First-principles data

* BiGd$_{2}$ (space group P6$_{3}$/mmc, hexagonal): PBE formation energy from the elements -0.57 eV per atom
* MnBeMgO$_{4}$ (space group Pnma, orthorhombic): r2SCAN+U formation energy from the elements -2.58 eV per atom
* demicheleite-(Cl) (BiSCl): r2SCAN+D3 formation energy from the elements -0.82 eV per atom [measured: formation enthalpy -208 kJ/mol (give or take 0.023, at 298 K, from decomposition pressures)]
* LuMgO4B (space group C2/m): PBE formation energy from the elements -2.90 eV per atom
* VLaOSe$_{2}$ (space group C2/m, monoclinic): r2SCAN formation energy from the elements -2.22 eV per atom
* K3Ag2CrTe3 (space group P4/nmm): r2SCAN formation energy from the elements -0.71 eV per atom
* LuC$_{8}$ (space group P6/mmm, hexagonal): r2SCAN formation energy from the elements 0.06 eV per atom
* BeIr$_{2}$V (space group Fm$\bar{3}$m, cubic): r2SCAN formation energy from the elements -0.55 eV per atom
* EuSO$_{4}$ (space group Pnma, orthorhombic): r2SCAN formation energy from the elements -2.35 eV per atom
* Ag$_{3}$Nd$_{2}$Rb$_{3}$O$_{6}$ (space group R$\bar{3}$, rhombohedral): r2SCAN formation energy from the elements -1.78 eV per atom
* Ta$_{2}$MnO$_{5}$F$_{2}$ (space group I$\bar{4}$m2, tetragonal): r2SCAN+U formation energy from the elements -3.08 eV per atom
* GaK (space group Pnma, orthorhombic): r2SCAN formation energy from the elements -0.12 eV per atom
* Li$_{3}$BF$_{2}$ (space group P$\bar{6}$m2, hexagonal): r2SCAN+rVV10 formation energy from the elements -2.06 eV per atom
* rock-salt SrS: HSE06 formation energy from the elements -2.33 eV per atom [measured: formation enthalpy -2.448 eV/atom (298 K)]
* NbCaSr$_{2}$N$_{3}$ (space group Cmcm, orthorhombic): r2SCAN formation energy from the elements -1.09 eV per atom
* Al$_{8}$Cu$_{3}$Pd$_{6}$La$_{2}$ (space group R$\bar{3}$m, rhombohedral): PBE formation energy from the elements -0.68 eV per atom
* PtZrLi$_{2}$ (space group F$\bar{4}$3m, cubic): PBE formation energy from the elements -0.46 eV per atom
* FeTi$_{2}$H$_{2}$ (space group I4/mmm, tetragonal): PBE formation energy from the elements -0.42 eV per atom
* Pt$_{9}$B (space group R3m, rhombohedral): PBE formation energy from the elements -0.05 eV per atom
* CuRbC$_{2}$ (space group P6$_{3}$/mmc, hexagonal): HSE06 formation energy from the elements 0.30 eV per atom
* BaHfF6 (space group Fm-3m): PBE0 formation energy from the elements -4.05 eV per atom
* GaNi$_{5}$Ca$_{3}$ (space group Imma, orthorhombic): r2SCAN formation energy from the elements -0.20 eV per atom
* La2Bi (space group I4/mmm): r2SCAN formation energy from the elements -0.92 eV per atom
* Fe$_{2}$BaSe$_{4}$ (space group Cccm, orthorhombic): r2SCAN formation energy from the elements -1.03 eV per atom
* In$_{5}$Pd$_{6}$Li$_{5}$ (space group P$\bar{1}$, triclinic): r2SCAN+rVV10 formation energy from the elements -0.52 eV per atom
* VCrBO7 (space group P21): PBE formation energy from the elements -2.07 eV per atom
* LaTlSe$_{2}$ (space group I4$_{1}$/amd, tetragonal): HSEsol formation energy from the elements -1.53 eV per atom
* AsSI (space group C2/m, monoclinic): r2SCAN+rVV10 formation energy from the elements -0.17 eV per atom
* CoMnLiSi (space group F$\bar{4}$3m, cubic): PBE formation energy from the elements -0.28 eV per atom
* Au$_{3}$Na$_{2}$CsS$_{3}$ (space group Pmma, orthorhombic): r2SCAN+rVV10 formation energy from the elements -0.78 eV per atom
* Cu$_{3}$Mn (space group P6$_{3}$/mmc, hexagonal): r2SCAN formation energy from the elements 0.04 eV per atom
* CoInO3 (space group R3c), no spin: PBE formation energy from the elements -1.17 eV per atom